r2SCAN+D4 gives a neutral native tellurium interstitial in BeTe2Zn [P3m1] (supercell size: 36 atoms) a calculated maximum gap around the Fermi energy of 1.772 eV and a calculated E_gap (HOMO-LUMO) of 1.772 eV.
Experiment gives undoped OSr (Fm-3m) a band gap of 5.7 eV. HSE06 gives indium on the strontium site in rock salt OSr [Fm-3m] (1 out of 16) a calculated maximum gap around the Fermi energy of 2.131 eV and a calculated E_gap (HOMO-LUMO) of 0.572 eV.